Simulation summary

crystal, symmetry, system, experiment, method, remark, E_form [eV per atom]
Nb2AlLaO8, "C2, No. 5", -, -, LDA, -, -3.16
ZnB4Sn, "Pmmm, No. 47", -, -, PBEsol, -, 0.48
Au4PdIn2Sn, Pmm2, -, -, PBEsol, -, -0.15
Ruddlesden-Popper ZrBa2O4, "I4/mmm, No. 139", -, -, PBE, -, -3.08
Ga2PAs, "P3m1, No. 156", P3m1 order with 17% unlike pairs, -, LDA, -, -0.34
InBN2, "P-6m2, No. 187", -, -, SCAN, doubtful: it includes the strain energy of another functional's geometry, 1.15
Ge2Ga2Te5, "P-3m1, No. 164", -, -, LDA, doubtful: it includes the strain energy of another functional's geometry, -0.12
Pb8S3Se3Te2, Pm, -, -, SevenNet-0 (machine-learned potential), doubtful: it includes the strain energy of another functional's geometry, -0.50
SnHgSeTe, -, sheet, -, WC, doubtful: it includes the strain energy of another functional's geometry, -0.16
TiHfN2, "P4/mmm, No. 123", -, -, r2SCAN, -, -1.89
In2GaSb3, P-3m1, -, -, PBEsol, -, 0.02
Al3P2As, "Pmn2_1, No. 31", -, -, r2SCAN, -, -0.71
GaTlSeTe, "Cm, No. 8", -, -, PET-MAD-S 1.6 (machine-learned potential), doubtful: it includes the strain energy of another functional's geometry, -0.35
In4PAs3, "Cm, No. 8", -, -, SevenNet-0 (machine-learned potential), -, -0.22
rock-salt VC, -, -, "formation enthalpy = -24.35 kcal/mol, or -0.528 eV/atom (298 K, sample of questionable purity and stoichiometry, combustion calorimetry)", PET-MAD-S 1.6 (machine-learned potential), -, -0.58
Fe2SiO4, I-42m, -, "Fe2SiO4 (fayalite, Pnma): formation enthalpy = -1481.6 kJ/mol (298.15 K)", LDA, not the ground state, -1.82
TiZrPb2O6, "P4mm, No. 99", -, -, SevenNet-0 (machine-learned potential), -, -2.41
Ni3Ti-type Pd3Hf, -, -, "formation enthalpy = -354 kJ/mol (powder, direct synthesis calorimetry)", PBEsol, -, -0.90
Fe4PtNi2, R-3m, -, -, PBE, -, 0.01
TaScO4, "Cmc2_1, No. 36", -, -, PBE, doubtful: it includes the strain energy of another functional's geometry, -3.04
MnBaSb2, "I4/mmm, No. 139", -, -, PBEsol, not the ground state, -0.43
Sn8CdNi, "C222, No. 21", -, -, r2SCAN, doubtful: it includes the strain energy of another functional's geometry, 0.09
Ge7Si3, "Imm2, No. 44", -, -, r2SCAN, doubtful: it includes the strain energy of another functional's geometry, 0.01
TaHfSSe3, "P3m1, No. 156", -, -, PBE+D3(BJ), -, -1.14
HFeO2, "Pmn2_1, No. 31", -, "HFeO2 (goethite, Pnma): formation enthalpy = -562.6 kJ/mol, or -1.458 eV/atom (298.15 K)", PBEsol, -, -1.25
In16NiPt6Eu2, "Cmmm, No. 65", -, -, PBE+U, -, -0.45
TiSi2O6, "C222, No. 21", -, -, PBE, -, -2.87
Zn3S2Se, Cc, -, -, LDA, -, -0.81
ZrRuBi, P-62m, -, -, SCAN, doubtful: it includes the strain energy of another functional's geometry, -0.22
SnZn4SiO8, "C2/m, No. 12", -, -, SevenNet-0 (machine-learned potential), -, -1.71
In4GaAsSb4, R3m, -, -, LDA, doubtful: it includes the strain energy of another functional's geometry, -0.06
ReSnTe4, "P-6m2, No. 187", -, -, PET-MAD-S 1.6 (machine-learned potential), doubtful: it includes the strain energy of another functional's geometry, 0.20